Calculated properties

| Crystal | Space group | Case | Method | Remark | Result | lab value |
|---|---|---|---|---|---|---|
| Y2FeRu3As2P2 | C2 | - | r2SCAN meta-GGA | - | density of states N(E) averaged over approximately E_F ± 0.4 eV 0.393 states/eV per atom; ΔE_mix vs. I4mm YRu2AsP and I4mm YFe2AsP 16.01 meV/atom | - |
| perovskite SrHfS3 | Pnma | Pb substituting for Sr, 1 in 8 | r2SCAN meta-GGA | - | cell length a 7.084 Å; unit cell dimension b 9.743 Å; c-axis lattice parameter 6.742 Å; average of the 8 shortest interatomic distances from the doping site 3.129 Å; change in average atomic volume -0.107 % | - |
| HfZrMoZn | P4mm | - | MACE-MPA-0 (machine-learned potential) | - | atomic volume 19 Å³ per atom | - |
| platinum diselenide | - | Cl on the Se site in a sheet, 4.17% Cl | GGA-PBEsol | - | electron work function 4.5 eV | - |
| AuAg4Al | Cmmm | (010) slab, 12.5 Å film | EAM (force field) | - | γ_surf 0.9 J/m² | - |
| β-strontium orthosilicate | P21/c | Na on the Sr site (8-fold site), 1 in 8 | SevenNet-l3i5 (machine-learned potential) | - | substitutional energy 4.4 eV | - |
| TaCu3Zn2 | P4/mmm | neutral Cu-on-Ta antisite defect, 24-atom cell | GGA-PBEsol | - | density of states N(E) averaged over approximately E_F ± 0.4 eV 0.423 states/eV per atom | - |
| PtAg8 | I4/mmm | - | r2SCAN meta-GGA | - | density of states N(E) averaged over approximately E_F ± 0.2 eV 0.240 states/eV per atom | - |
| zirconium carbosulfide MAX phase | P63/mmc | neutral Zr vacancy, 32-atom cell, from the pure elements | r2SCAN meta-GGA | - | defect formation energy 4.5 eV | - |
| Ge4Si11C | Cm | neutral H interstitial, 32-atom cell, from the pure elements | rVV10 | doubtful: it includes the strain energy of another functional's geometry | defect formation energy -0.2 eV | - |
| Fe8Pt | I4/mmm | neutral Pt-on-Fe antisite defect (next to 12 Fe and 2 Pt), 27-atom cell, Fe-rich | PET-OMat-S (machine-learned potential) | - | defect formation energy 0.3 eV | - |
| Ti6RuCu5 | Cmm2 | (010) surface, 13.1 Å film | r2SCAN meta-GGA | - | electron work function 4.2 eV | - |
| InGaF6 | P-31c | neutral O interstitial, 48-atom cell, from the pure elements | r2SCAN meta-GGA | - | defect formation energy 2.8 eV | - |
| Ca5In | P4/mmm | neutral Ca vacancy (site 3 of 3), 24-atom cell | GGA-PBEsol | - | density of states N(E) averaged over approximately E_F ± 0.4 eV 1.024 states/eV per atom | - |
| Pd2Ni2AgIn5 | P3m1 | neutral In vacancy (site 5 of 5), 30-atom cell, from the pure elements | r2SCAN+rVV10 | - | defect formation energy 2.5 eV | - |
| FeCoZn | I4mm | (110) slab, 10.1 Å film | HISS | doubtful: the cells may be in different spin or electronic states, so their differences needn't come from the stated change | largest atomic spin magnetic moment 3.288 Bohr magnetons | - |
| In5AlAs4Sb2 | P3m1 | Pb on the In site (site 2 of 5), 1 in 15 | PET-OMAD-S (machine-learned potential) | - | substitutional energy 1.0 eV | - |
| Ta2Ti3C5 | Immm | (010) surface, 8.7 Å film | r2SCAN+D3(BJ)-ATM | - | electron work function 3.8 eV | - |
| ilmenite cadmium metastannate | R-3 | P on the Sn site, 1 in 8 | PET-OMat-S (machine-learned potential) | - | substitutional energy 0.0 eV | - |
| La4MnOSe6 | P63mc | Sr substituting for La (site 1 of 2), 1 in 8 | HSE06 hybrid DFT | - | computed width of the largest electronic gap close to E_F 2.321 eV; net spin magnetic moment per cell 9 Bohr magnetons; largest atomic spin magnetic moment 4.454 Bohr magnetons | - |
| Cu2I3 | Cc | (010) slab, 6.1 Å film | HSE06 hybrid DFT | - | electron work function 6.5 eV | - |
| Ta4MoS10 | R3m | vanadium on the Ta site (site 4 of 4), 8.33% V | rVV10 | doubtful | density of states N(E) averaged over approximately E_F ± 0.4 eV 0.498 states/eV per atom; spin polarisation of the electronic states near the Fermi level -3.56 %; net spin magnetic moment per cell 2.375 Bohr magnetons | - |
| Ce3Pt3Bi4 | I-43d | - | GGA-PBEsol | - | cell length a 9.908 Å | a = 10.051 Å (cubic Y3Sb4Au3 type, XRD) |
| Rb2AgPS4 | P-1 | (001) slab, 10.1 Å film | GGA-PBEsol | - | ionization potential 4.0 eV | - |